Calculated properties

Within DFT-HSE06, orthorhombic Ga2Al2PAsSb2 (space group Amm2, no. 38) is found to have a volume per atom of 25.2 Å³ per atom.
Within WC, rhombohedral BiKSe2 (space group R3m, no. 160) is found to have a calculated electronic band gap of 0.94 eV. As measured, BiKSe2 (R-3m) has a band gap of 1.09 eV (powder, diffuse reflectance).
Within AM05, tetragonal Mn3Nb2Ti (space group P4/mmm, no. 123) (uniaxial strain ∥ [100]: +1%, transverse dimensions constant) is found to have a D(E) averaged from about 0.2 eV below to about 0.2 eV above EF of 0.692 states/eV per atom, a spin polarization near the Fermi level of -21.00 % and a highest spin moment of any atom of 0.267 μB.
Within DFT (LDA), Nb6RhGa (space group Pm-3) (remark: doubtful: it includes the strain energy of another functional's geometry) is found to have an E_f of -0.25 eV atom⁻¹.
Y2ZrRh3 (space group P-3m1) was studied in DFT-PBEsol, where its electron-phonon resistivity at 300 K equals 20.9 μΩ cm.
Within DFT-r2SCAN, monoclinic La2C2N4IBr (space group Pm, no. 6) is found to have an E_f of -1.28 eV atom⁻¹.
Within DFT-r2SCAN, tetragonal SnIn2AgAu2 (space group P-4m2, no. 115) is found to have a unit cell dimension a of 4.644 Å, a unit cell dimension c of 6.438 Å, a ρ of 10.17 g/cm³ and an avg. NN distance rNN of 2.824 Å.
Within PBEsol+D3, Ba2LaSbO6 (space group C2/m) is found to have an E_f of -2.86 eV atom⁻¹.
cubic manganese aluminum (space group Pm-3m, no. 221) (+2% biaxial strain in (111), no Poisson relaxation) was studied in DFT-r2SCAN, where its total magnetic moment per atom equals 1.68 μB per atom.
hexagonal ordered Mg0.75Cd0.25O (space group P-6m2, no. 187) was studied in DFT-r2SCAN, where its average electron effective mass equals 0.32 m_0.
Within DFT-r2SCAN, orthorhombic AuIr2Cr3Zr6 (space group Cmmm, no. 65) is found to have a ρ of 9.893 g/cm³, an avg. NN distance rNN of 2.822 Å, a unit cell dimension a of 4.686 Å, a b of 13.99 Å, a unit cell dimension c of 6.578 Å and a mean Au-site bond distance (CN = 14) of 3.070 Å.
Within TASK, orthorhombic ordered Sn0.125Si0.875 (space group Pmm2, no. 25) is found to have a calculated minimum direct band gap of 0.866 eV.